* monoclinic NiCoRu6Mo4 (space group No. 8), +1.5% [001] uniaxial strain, lateral dimensions fixed: DFT-HSE06 D(E) averaged from about 0.4 eV below to about 0.4 eV above EF 0.742 states/eV per atom
* orthorhombic NiV5Nb6 (space group No. 71): HISS D(E) averaged from about 0.4 eV below to about 0.4 eV above EF 0.735 states/eV per atom
* monoclinic NiFeCaSi2 (space group No. 5): DFT-r2SCAN D(E) averaged from about 0.4 eV below to about 0.4 eV above EF 0.540 states/eV per atom, energy per atom referenced to the I-4m2 atomic arrangement 5.493 meV per atom
* orthorhombic Al2Rh3IrW2 (space group No. 65): DFT-r2SCAN D(E) averaged from about 0.4 eV below to about 0.4 eV above EF 0.319 states/eV per atom, energy per atom referenced to the I4mm atomic arrangement -0.046 meV per atom
* Cu4In3Sn3Sb2 (space group R3m): HSE03 D(E) averaged from about 0.4 eV below to about 0.4 eV above EF 0.340 states/eV per atom
* monoclinic Rh4TiHf3Si4 (space group No. 6): DFT-r2SCAN D(E) averaged from about 0.4 eV below to about 0.4 eV above EF 0.610 states/eV per atom
* tetragonal GaMoHf4 (space group No. 124): vdW-DF-cx D(E) averaged from about 0.4 eV below to about 0.4 eV above EF 0.966 states/eV per atom
* monoclinic W6Si3C2N (space group No. 3): r2SCAN-L D(E) averaged from about 0.4 eV below to about 0.4 eV above EF 0.474 states/eV per atom
* trigonal Ni4Pt3Ge4 (space group No. 156), +2.4% [0001] uniaxial strain, lateral dimensions fixed: DFT-r2SCAN D(E) averaged from about 0.4 eV below to about 0.4 eV above EF 0.417 states/eV per atom, E_strained − E_unstrained 4.011 meV per atom, σ (uniaxial, tension positive) 3.770 GPa
* orthorhombic CoSi2 (space group No. 58): DFT-PBEsol D(E) averaged from about 0.4 eV below to about 0.4 eV above EF 0.455 states/eV per atom
* orthorhombic FeV15 (space group No. 65), at p = 4 GPa: DFT-r2SCAN D(E) averaged from about 0.4 eV below to about 0.4 eV above EF 1.361 states/eV per atom
* trigonal As2PTe3 (space group No. 164): MS0 D(E) averaged from about 0.4 eV below to about 0.4 eV above EF 0.186 states/eV per atom
* Ruddlesden–Popper Co2La3O7: DFT-PBEsol (remark: doubtful) D(E) averaged from about 0.4 eV below to about 0.4 eV above EF 0.459 states/eV per atom, DOS spin polarization near EF -58.57 %, largest single-site spin moment (m_max) 1.171 μ_B
* tetragonal Ti3Ba4Se10 (space group No. 139), constrained to the Ba4Zr3Se10 lattice: DFT-r2SCAN D(E) averaged from about 0.4 eV below to about 0.4 eV above EF 0.258 states/eV per atom
* trigonal Mg2NbZr3C2 (space group No. 164), ordering with P3m1 symmetry, 0% of pairs unlike: DFT-PBEsol D(E) averaged from about 0.4 eV below to about 0.4 eV above EF 0.705 states/eV per atom, max. Γ phonon freq. (computed cell) 642.2 1/cm, energy relative to the P3m1 ordering with 17% unlike pairs -0.053 meV per atom
* monoclinic CoFeB2 (space group No. 11), ordering with P21/m symmetry, 40% of pairs unlike: DFT-r2SCAN D(E) averaged from about 0.4 eV below to about 0.4 eV above EF 0.481 states/eV per atom, DOS spin polarization near EF -28.17 %, largest single-site spin moment (m_max) 1.461 μ_B
* hexagonal PbTi4C3 (space group No. 194): MS0 D(E) averaged from about 0.4 eV below to about 0.4 eV above EF 0.323 states/eV per atom
* hexagonal TiNb4C3 (space group No. 194), at p = 16 GPa: WC D(E) averaged from about 0.4 eV below to about 0.4 eV above EF 0.654 states/eV per atom
* orthorhombic Al3Ga3N5P (space group No. 25): DFT (LDA) D(E) averaged from about 0.4 eV below to about 0.4 eV above EF 0.041 states/eV per atom
* monoclinic SnFe (space group No. 12), ferromagnetic: DFT-PBEsol D(E) averaged from about 0.4 eV below to about 0.4 eV above EF 0.808 states/eV per atom, DOS spin polarization near EF -39.51 %, largest single-site spin moment (m_max) 2.033 μ_B; vs experiment: SnFe (hexagonal kagome (CoSn type), P6/mmm): ordered moment = 1.85 μB (for Fe, 100 K)
* CuSn4 (space group P3121): DFT-PBEsol D(E) averaged from about 0.4 eV below to about 0.4 eV above EF 0.466 states/eV per atom
* ZrB12 (space group Fm-3m), +2.4% biaxial strain in the (111) plane: WC D(E) averaged from about 0.4 eV below to about 0.4 eV above EF 0.105 states/eV per atom
* tetragonal InTlHf2Sc4 (space group No. 123), biaxial ε∥ = +0.75%, (001) plane: r2SCAN+SOC D(E) averaged from about 0.4 eV below to about 0.4 eV above EF 0.945 states/eV per atom
* MnRuZnGa (space group F-43m), spins parallel: WC D(E) averaged from about 0.4 eV below to about 0.4 eV above EF 0.464 states/eV per atom, DOS spin polarization near EF -29.24 %, largest single-site spin moment (m_max) 3.275 μ_B
* orthorhombic PbSnIn2Au8Sb4 (space group No. 65): OFR2 D(E) averaged from about 0.4 eV below to about 0.4 eV above EF 0.436 states/eV per atom
* Ga6N2P3As (space group P3m1): DFT-PBEsol D(E) averaged from about 0.4 eV below to about 0.4 eV above EF 0.066 states/eV per atom, isotropic shear modulus μ (Hill approximation) 48.97 GPa, Hill-averaged Young's modulus 125.3 GPa, elastic constant C11 155.1 GPa, elastic constant C12 67.95 GPa, elastic constant C13 49.62 GPa
* tetragonal BiSnCu8Ba4As6 (space group No. 121): DFT-PBEsol D(E) averaged from about 0.4 eV below to about 0.4 eV above EF 0.339 states/eV per atom
* cubic MnCr4AgSe8 (space group No. 216), biaxial ε∥ = -1.6%, (001) plane: DFT-PBEsol D(E) averaged from about 0.4 eV below to about 0.4 eV above EF 0.270 states/eV per atom, DOS spin polarization near EF 86.15 %, largest single-site spin moment (m_max) 3.973 μ_B, E_strained − E_unstrained 2.891 meV per atom, mean in-plane stress (negative in compression) -1.353 GPa
* orthorhombic AgPS (space group No. 62), at p = 2 GPa: DFT-PBEsol D(E) averaged from about 0.4 eV below to about 0.4 eV above EF 0.067 states/eV per atom
* tetragonal Ni2LuGe2 (space group No. 139): mBEEF D(E) averaged from about 0.4 eV below to about 0.4 eV above EF 0.612 states/eV per atom
* Sc4ZrO (space group C2/c): vdW-DF3-opt2 D(E) averaged from about 0.4 eV below to about 0.4 eV above EF 1.180 states/eV per atom
* hexagonal Ga2Co2S5 (space group No. 194): MS-B86bl D(E) averaged from about 0.4 eV below to about 0.4 eV above EF 0.222 states/eV per atom, DOS spin polarization near EF 85.84 %, largest single-site spin moment (m_max) 1.062 μ_B